Compound & Space group & System & Functional & Mean atomic volume [Å³/atom] & experimental value \\
\hline
cubic Sc4P3Se & Pm-3m, cubic & - & PET-OMAD-S (machine-learned potential) & 18.4 & - \\
rhombohedral Sr4OSe3 & R-3m, rhombohedral & - & optPBE-vdW & 27.5 & - \\
triclinic HgGaAlTe3Se & P1, triclinic & - & SevenNet-l3i5+D3(BJ) (machine-learned potential) & 30.2 & - \\
layered antiperovskite Li7O2Br3 & I4/mmm, tetragonal & - & GGA-PBEsol & 13.7 & volume 14.66 Å³/atom (diffraction) \\
tetragonal Nb2VMn3 & P4/mmm, tetragonal & +2% equibiaxial strain in (110) & r²SCAN+rVV10 & 13.6 & - \\
monoclinic Hg4SeS2Te & Pm, monoclinic & - & GGA-PBEsol & 28.4 & - \\
monoclinic Cs2Na3H5 & C2/m, monoclinic & - & optB86b-vdW & 20.3 & - \\
rhombohedral CdMg3Se3Te & R3m, rhombohedral & - & HSE & 28.7 & - \\
rhombohedral Mg4CuAg2 & R-3m, rhombohedral & - & r²SCAN+SOC & 19.0 & - \\
tetragonal Ba10CaLa & I4/mmm, tetragonal & - & HSE & 61.8 & - \\
rhombohedral Cd3HgTe4 & R3m, rhombohedral & - & Stillinger-Weber (force field) & 33.9 & - \\
tetragonal LaRhP & I41md, tetragonal & [110] axis strained uniaxially by -1.6% & GGA-PBEsol & 19.8 & - \\
tetragonal NaLaTiO4 & P4/nmm, tetragonal & - & HSE & 13.2 & - \\
hexagonal BaCaBiH & P-6m2, hexagonal & - & AM05 & 28.7 & - \\
Zr2MoAu & Fm-3m & - & EAM (force field) & 20.4 & - \\
CdZn2Se3 & Imm2 & at 4 GPa & r²SCAN & 23.2 & - \\